First-principles data

| compound | symmetry | system | theory | remark | electron affinity [eV] | measured |
|---|---|---|---|---|---|---|
| ordered W0.5Mo0.5Te2 | #51 | two-dimensional structure, 2-layer stack | GGA-PBEsol | - | 3.83 | - |
| (100) ordered Ga0.5Al0.5N surface | #31 | t_film = 7.9 Å | GGA-PBE | - | 3.60 | - |
| (11-20) 4H-ZnS surface | #186 | t_film = 9.5 Å | LDA | - | 3.69 | ZnS (cubic, F-43m): electron affinity = 3.9 eV (298 K) |
| BN | #187 | two-dimensional structure, 2-layer stack | rVV10 | doubtful | 1.42 | BN (cubic, F-43m): electron affinity = -0.3 eV |
| WMoS4 | C2/m | sheet, 1 layer | LAK | - | 4.06 | - |
| (11-20) ordered Cd0.5Zn0.5O surface | #156 | t_film = 16.8 Å | PBEsol0 | - | 4.48 | - |
| GeSiO4 | P21212 | (010) surface, 7.0 Å film | HSE | - | 4.04 | - |
| WSeS | - | two-dimensional structure | HSE06@PBE | doubtful | 3.29 | - |
| BiSbBr6 | #146 | two-dimensional structure, 3-layer stack | PBE+D3(BJ) | - | 4.24 | - |
| (001) rock-salt BaSe surface | - | t_film = 10.0 Å | PBE0@PBE | - | 1.65 | BaSe (cubic, Fm-3m): electron affinity = 0.95 eV (298 K) |
| Ga2AlAs3 | Imm2 | (010) surface, 6.0 Å film | MS2 | - | 5.01 | - |
| ordered Mg0.5Zn0.5O | - | (11-20)-oriented slab, ~8 Å slab cut parallel to {110} of the cubic parent structure, with Cu occupying the outermost Zn sites | PBE+D3(BJ) | - | 3.81 | - |
| PbZnTe2 | #186 | two-dimensional structure, layer count 1 | PBE+D3(BJ) | doubtful | 3.99 | - |
| tetragonal TlInSe2 | I4/mcm | (101) surface, 7.8 Å film | LDA | - | 3.77 | - |
| (10-10) 4H-SiC surface | #186 | 10.7 Å thick hydrogen-passivated film | GGA-PBE | - | 2.42 | - |
| galena (PbS) | Fm-3m | (001) surface, 8.8 Å film | HSE06@PBE | - | 3.28 | PbS (Fm-3m): electron affinity = 4.6 eV (300 K) |
| InTaS2Se2 | P21/c | (001) surface, 9.5 Å film | GGA-PBE | - | 4.61 | - |
| rhombohedral LaOF | R-3m | (0001) surface, 13.4 Å film | r²SCAN | - | 1.32 | - |
| (10-10) Rb2SnF6 surface | #164 | t_film = 16.1 Å | GGA-PBEsol | - | 2.23 | - |
| (010) ordered Mg0.4Zn0.6Te surface | #160 | t_film = 4.4 Å | GGA-PBEsol | - | 3.00 | - |
| (100) ordered In0.5Al0.5N surface | #31 | t_film = 4.9 Å | GGA-PBEsol | - | 4.47 | - |
| WMoSe3S | - | sheet | GGA-PBE | doubtful | 3.64 | - |
| (11-20) LiCl surface | #186 | t_film = 11.8 Å | vdW-DF-cx | - | 1.55 | - |
| GeBi2Te4 | #166 | two-dimensional structure, layer count 1 | vdW-DF-C09 | - | 4.17 | - |
| zinc-blende AlAs | F-43m | (110) surface, 6.1 Å film | r²SCAN | - | 4.98 | AlAs (F-43m): electron affinity = 3.5 eV (300 K) |
| (0001) ScInO3 surface | #148 | t_film = 9.5 Å | RPBE | - | 2.89 | - |
| (11-20) ordered Mg0.5Cd0.5Se surface | #160 | t_film = 8.5 Å | GGA-PBEsol | - | 4.08 | - |
| (100) LiAlBr4 surface | #65 | t_film = 12.6 Å | GGA-PBEsol | - | 5.63 | - |
| α-SnSe | Pnma | sheet, 1 layer | SCAN | - | 3.33 | SnSe (orthorhombic (GeS-type, Pnma)): electron affinity = 4.03 eV ((100) face, photoemission plus optical absorption) |
| (11-20) ordered Sc0.5Al0.5N surface | #156 | t_film = 6.7 Å | GGA-PBEsol | - | 2.17 | - |
| (110) chalcopyrite CdSiAs2 surface | - | t_film = 6.3 Å | HSE06@PBE | - | 4.47 | CdSiAs2 (chalcopyrite, I-42d): electron affinity = 3.85 eV |
| SiO2 | Pna21 | (010) surface, 10.7 Å film | GGA-PBE | - | 4.33 | SiO2 (amorphous): electron affinity = 0.9 eV (298 K) |